At the r2SCAN+D4 level, Ba3P3O10Cl (Pca21) shows a length of lattice vector a of 14.202 Å, a b of 5.579 Å and a cell length c of 14.152 Å. In experiments on Ba3P3O10Cl (Pca21), a = 14.277, b = 5.597, c = 14.159 Å (293 K, diffraction, on the paper's own axes).

According to r2SCAN-L, BiTeCl (P63mc) has a length of lattice vector a of 4.290 Å and a cell length c of 13.028 Å. In the lab, it shows a = 4.245, c = 12.399 Å (hexagonal layered low-pressure phase, single crystal, single-crystal XRD).

At the MS2 level, RbCuZrS3 (Cmcm) shows a length of lattice vector a of 3.749 Å, a b of 14.756 Å and a cell length c of 9.759 Å. In experiments on it, a = 3.76 Å (single crystal, 293 K, single-crystal X-ray diffraction, on the paper's own axes).

At the optB86b-vdW level, alpha-trizinc diphosphide shows a length of lattice vector a of 8.066 Å and a cell length c of 11.344 Å. In the lab, it shows a = 8.11, c = 11.47 Å (Zn3P2 type).

According to rVV10, LiSrBO3 (P21/c) has a length of lattice vector a of 6.534 Å, a b of 6.723 Å, a cell length c of 7.768 Å and a unit cell parameter beta of 122.81 deg. When it is measured, a = 6.476, b = 6.684 Å (diffraction, on the paper's own axes).

According to r2SCANh, FeB-type titanium monosilicide (Pnma) has a length of lattice vector a of 6.479 Å, a b of 3.626 Å and a cell length c of 4.971 Å. As measured, it has a = 6.55, b = 3.64, c = 4.99 Å (published cell of synthetic TiSi, on the paper's own axes).

At the rev-vdW-DF2 level, Mn5Si3-type Y5Si3 shows a length of lattice vector a of 8.418 Å and a cell length c of 6.331 Å. Measurements on Y5Si3 (P63/mcm) find a = 8.41, c = 6.344 Å.

According to LAK, cubic lutetium dihydride has a length of lattice vector a of 5.043 Å. When it is measured, a = 5.033 Å (cubic fluorite-type, powder).